Compound & Symmetry & Case & Functional & Volume [Å³ per atom] & experimental value \\
\hline
Al5 W3 & P4/mmm & - & GGA-PBE & 15.4 & - \\
MgHgSe2 & P3m1 & -0.75% uniaxial strain along [1-100] & SevenNet-l3i5 (machine-learned potential) & 28.9 & - \\
As2 Ga1 In2 N1 & Imm2 & - & DFT-LDA & 21.1 & - \\
Te & Pm-3m & starting from the Pm-3m structure & rev-vdW-DF2 & 32.4 & Te (P3121): volume 34.00 Å³/atom (diffraction) \\